Computed values

## Pd5GeP (space group P4/mmm)
r²SCAN results
V/N: 15 Å³ per atom

## Hf₆ZrTiN₂ (space group P4/mmm), P4/mmm configuration, 67% heteroatomic pairs
PBEsol results
V/N: 17 Å³ per atom

## YScCS (space group P63mc)
HSE06 results
V/N: 17 Å³ per atom

## Sr₃NiO (space group Pm3̄m)
LDA+U results
V/N: 24 Å³ per atom

## VRh (space group P4/mmm), at 12 GPa
r²SCAN results
V/N: 13 Å³ per atom
lab value: VRh (P4/mmm) at ambient pressure: volume 13.58 Å³/atom (diffraction)

## Am₂O₂BrCl (space group P4mm), +3% isotropic strain within the (100) plane
PBEsol results
V/N: 19 Å³ per atom

## MnCo2Sn (space group Fm-3m)
r²SCAN results
V/N: 13 Å³ per atom
lab value: volume 13.57 Å³/atom (diffraction)

## Sc₄Pt₂PdCu (space group R3̄m)
PET-OMat-S (machine-learned potential) results
V/N: 18 Å³ per atom

## Ba₆Ni₅O₁₅ (space group R32)
PBEsol results
V/N: 14 Å³ per atom

## Fe₂AgSe₂ (space group I4/mmm)
PBEsol results
V/N: 17 Å³ per atom

## Mg₄ZnS₅ (space group R3m)
vdW-DF2 results
V/N: 24 Å³ per atom

## Ba₃SrZn₃H₁₄ (space group P31m)
SevenNet-l3i5 (machine-learned potential) results
V/N: 14 Å³ per atom

## EuPd₂Si₂ (space group P4/nmm)
r²SCAN results
V/N: 18 Å³ per atom

## In4Cd3 (space group R-3m), at 1.5 GPa
PBEsol results
V/N: 23 Å³ per atom

## CuPt-ordered In₂AsSb (space group R3m)
PET-OMat-S (machine-learned potential) results
V/N: 33 Å³ per atom

## Pd₈Ge (space group I4/mmm)
r²SCAN results
V/N: 15 Å³ per atom

## TiRhCoTl (space group I4̄m2)
PBEsol results
V/N: 15 Å³ per atom

## Nb₄RhCu (space group Cmmm)
r²SCAN results
V/N: 17 Å³ per atom

## Au₇In₂Ga₂ (space group C2/m), P = 10 GPa
PBEsol results
remark: doubtful: the cell's symmetry or starting geometry may have kept it from a lower structure
V/N: 18 Å³ per atom

## LaAgC (space group P4/nmm)
mBEEF results
V/N: 23 Å³ per atom

## Zn4S2SeTe (space group Pm), -2.4% biaxial strain in the (001) plane
PET-OMAD-S (machine-learned potential) results
V/N: 21 Å³ per atom

## TaFeB (space group Cmcm), P = 8 GPa
HSE12s results
V/N: 11 Å³ per atom

## Sn₆H₁₆O₄P₂ (space group P1̄), +0.75% isotropic strain within the (100) plane
r2SCAN+D3(BJ) results
V/N: 15 Å³ per atom

## CdZn₂O₃ (space group P3m1)
r²SCAN results
V/N: 13 Å³ per atom